First-principles data

PET-OMat-S (machine-learned potential) run on Ga3GeCN3 (Pm), at 4.5 GPa finished: volume = 11.6 Å³/atom
LAK run on AlVW (P3m1) finished: volume = 15.0 Å³/atom
PBEsol run on ZnNbF6 (P312), at 20 GPa finished: volume = 10.4 Å³/atom
PET-MAD-S 1.6+D3(BJ) (machine-learned potential) run on ZnHg4SSeTe3 (Cm) finished: volume = 30.0 Å³/atom
PET-OMat-S (machine-learned potential) run on 33R-SiC (R3m) finished: volume = 10.5 Å³/atom; vs lab value: SiC (P3m1): volume 10.35 Å³/atom (diffraction)
r2SCAN+D4 run on Na3AuS2 (R-3c) finished: volume = 22.8 Å³/atom; vs lab value: volume 23.31 Å³/atom (diffraction)
PET-OMAD-S+D3(BJ) (machine-learned potential) run on Rb2NaInI4 (P2/m), +1.5% biaxial strain in the (100) plane finished: volume = 39.7 Å³/atom
SOGGA run on ZrCo2Sb2 (I4/mmm) finished: volume = 17.3 Å³/atom
PET-OMat-S+D3(BJ) (machine-learned potential) run on AgHSe (Aem2), +3% biaxial strain in the (100) plane finished: volume = 20.2 Å³/atom
PBEsol run on Sc4Co (I4/m), +0.5% biaxial strain in the (100) plane finished: volume = 20.1 Å³/atom
r2SCAN run on CrRh2Sn (I4/mmm) finished: volume = 15.1 Å³/atom
r2SCAN+rVV10 run on Ba3Ga4O9 (R-3m) finished: volume = 12.6 Å³/atom